Simulation summary

1. In2Sb2S3Te3 (Cm): PBE+D3(BJ) ΔHf -0.32 eV/atom
2. Ti2NbVN4 (#12), +1.6% biaxial strain in the (100) plane: MACE-MPA-0 (machine-learned potential) energy relative to the unstrained structure 5.215 meV/atom, average in-plane stress (tensile positive) 5.362 GPa
3. RuCuTi2 (P4/mmm), on the lattice of RuCuAl2: PBE density of states within about 0.2 eV of the Fermi energy 0.881 states/eV per atom, Fermi velocity averaged over the Fermi surface 2.805 10⁵ m/s
4. Ti2SiGeO8 (Immm), +0.5% biaxial strain in the (001) plane: r2SCAN maximum distance from Ge to its first-shell neighbors 1.911 Å, out-of-plane strain normal to (001) -0.115 %
5. LiSbO2 (#156), at 1 GPa: PBE+D3 cell volume per atom 14.9 Å^3/atom
6. Pb2BiNbO6 (#38): MACE-MPA-0 (machine-learned potential) (remark: without LO-TO splitting) highest Γ-point phonon frequency 755 1/cm
7. Sn3S2Se4 (C2/m), +1.5% biaxial strain in the (100) plane, other dimensions held: PBE0@PBE theoretical direct gap Eg,dir 1.950 eV
8. GaSc2N3 (#156): PET-OMAD-S (machine-learned potential) ΔHf -1.31 eV/atom
9. indium(III) fluoride (#221), -3% biaxial strain in the (110) plane, other dimensions held: MACE-MPA-0+D3(BJ) (machine-learned potential) frequency of the lowest Γ-point optical mode (negative values denote imaginary frequencies) 62.39 1/cm
10. NiCu2Zn (#123), +1.5% uniaxial strain along [001]: PET-OMAD-S (machine-learned potential) cell volume per atom 11.4 Å^3/atom; vs experiment: unstrained NiCu2Zn (P4/mmm): volume = 12.01 Å³/atom (diffraction)
11. Hf2N2O (#36): PBEsol theoretical electronic band gap 3.31 eV
12. Cd2InAsO2 (#139): MACE-MPA-0 (machine-learned potential) elastic constant C11 -435.5 GPa, elastic constant C12 657.3 GPa, elastic constant C13 73.10 GPa, elastic constant C33 127.9 GPa, elastic constant C44 2.79 GPa
13. ordered InP0.5As0.5 (#115): HSEsol theoretical electronic band gap 0.54 eV
14. hcp palladium (#194): PBEsol B0 202 GPa; vs experiment: Pd (Fm-3m): bulk modulus = 195 GPa (corrected for zero-point effects)
15. silicon carbide (#156), -1.5% biaxial strain in the (10-10) plane: HSE06 theoretical electronic band gap 2.56 eV; vs experiment: unstrained SiC (6H): band gap = 3.0 eV (indirect, approximate)
16. CuSbTe2 (Pmn21): PET-MAD-S 1.6 (machine-learned potential) (remark: doubtful: it includes the strain energy of another functional's geometry) ΔHf 0.13 eV/atom
17. antimony triselenide (#12): LDA (remark: doubtful: it includes the strain energy of another functional's geometry) ΔHf -0.21 eV/atom; vs experiment: Sb2Se3 (Pnma): formation enthalpy = -128 kJ/mol (at 298.15 K, by direct synthesis calorimetry)
18. ordered Sc0.25Ga0.25Al0.5N (#156), -1% biaxial strain in the (0001) plane: PET-OMat-S (machine-learned potential) energy relative to the unstrained structure 2.573 meV/atom, average in-plane stress (tensile positive) -3.530 GPa
19. In3GaSe4, sheet, +1% biaxial strain in its plane: PBEsol (remark: doubtful) direction-averaged hole mass mh (harmonic mean) 4.960 mₑ
20. BaSrBi (#139), +1% biaxial strain in the (001) plane: PBEsol cell volume per atom 40.3 Å^3/atom
21. Hf3Ni2Si3 (#63): PBE density of states within about 0.4 eV of the Fermi energy 0.481 states/eV per atom
22. TiZrSi4 (Amm2): PET-OMat-S (machine-learned potential) ΔHf -0.59 eV/atom
23. RuFeNiAl (#216), +1.6% uniaxial strain along [111]: MACE-MPA-0 (machine-learned potential) energy relative to the unstrained structure 2.825 meV/atom, uniaxial stress (tension positive) 4.347 GPa
24. ordered Cd0.8Hg0.2S (#156), P3m1 order with 10% unlike pairs: PET-OMAD-S (machine-learned potential) configurational energy relative to the ordered P3m1 structure containing 20% unlike pairs -0.575 meV/atom